First-principles data

We ran DFT-r2SCAN on η-Cu₂In in P6₃/mmc and found that its average volume per atom is 14.9 Å³ per atom.

We ran r2SCAN+rVV10 on hexagonal NaNbTe₂ in P6₃/mmc and found that its average volume per atom is 25.1 Å³ per atom.

As measured, TlReO4 (P21/c) has a volume of 18.22 Å³/atom (diffraction). When TlReO4 in I41/amd is calculated with DFT-r2SCAN, the average volume per atom is 20.9 Å³ per atom.

When triclinic Hg₂WTe₂O₈ in P1̄ is calculated with DFT-r2SCAN, the average volume per atom is 18.7 Å³ per atom.

We ran DFT-r2SCAN on LiIn2 in Cmcm and found that its average volume per atom is 22.6 Å³ per atom.

When rhombohedral AcScO₃ in R3̄c is calculated with DFT-r2SCAN, the average volume per atom is 13.9 Å³ per atom.

When tetragonal Tl₂CdSe₂ in I4̄2d is calculated with r2SCAN+rVV10, the average volume per atom is 29.7 Å³ per atom.

We ran DFT-r2SCAN on tetragonal MgCdSn₂P₄ in I4̄2m and found that its average volume per atom is 25.2 Å³ per atom.

We ran DFT-r2SCAN on trigonal V₃BC₂ in P3̄m1 and found that its average volume per atom is 9.1 Å³ per atom.

We ran DFT-r2SCAN on orthorhombic CaAgAsO₄ in Cmcm and found that its average volume per atom is 13.9 Å³ per atom.

Measurements on WS2 (R3m) find a volume of 17.74 Å³/atom (diffraction). We ran r2SCAN+rVV10 on trigonal WS₂ (tungsten disulfide) in P31m and found that its average volume per atom is 18.8 Å³ per atom.

As measured, Tl2Te3 (Cc) has a volume of 32.91 Å³/atom (diffraction). When Tl2Te3 in Cmcm is calculated with DFT-r2SCAN, the average volume per atom is 37.3 Å³ per atom.

When CaAuP (P63/mmc) is measured, the volume is 20.47 Å³/atom (diffraction). We ran DFT-r2SCAN on CaAuP in P63/mmc and found that its average volume per atom is 20.9 Å³ per atom.

We ran DFT-r2SCAN on tetragonal LaIr₂B₂C in I4/mmm and found that its average volume per atom is 13.1 Å³ per atom.

We ran DFT-r2SCAN on La3B2N3 in P2/m and found that its average volume per atom is 16.8 Å³ per atom.

When tetragonal In₂SbTe₂ in I4/mmm is calculated with DFT-r2SCAN, the average volume per atom is 30.1 Å³ per atom.